{"formula": "YHBrI", "sg": "P63mc, no. 186", "xc": "vdW-DF", "calculated band gap [eV]": 3.20}
{"formula": "Cu2CdSiS2Te2", "sg": "Fmm2", "xc": "hybrid DFT (HSE06)", "calculated band gap [eV]": 1.17}
{"formula": "ordered Ga0.125Al0.875Sb", "sg": "P3m1, no. 156", "xc": "r2SCAN0", "calculated band gap [eV]": 2.06}
{"formula": "BaLi3", "sg": "Pmmm", "xc": "LDA+SOC", "calculated band gap [eV]": 0.00}
{"formula": "AuLaPbSeTe2", "sg": "Cmcm, no. 63", "xc": "LAK", "calculated band gap [eV]": 1.04}
{"formula": "Al3NiHf2", "sg": "R-3m, no. 166", "xc": "M06-SX", "calculated band gap [eV]": 0.00}
{"formula": "blue gold (In2Au)", "xc": "MS1", "calculated band gap [eV]": 0.00, "experiment": "band gap 0 eV (a metal, no gap)"}
{"formula": "Ga3B4P7", "sg": "I-4m2", "case": "at 6 GPa", "xc": "DFT-PBEsol", "remark": "doubtful: the gap is so narrow that the bands may be crossed or inverted", "calculated band gap [eV]": 0.14}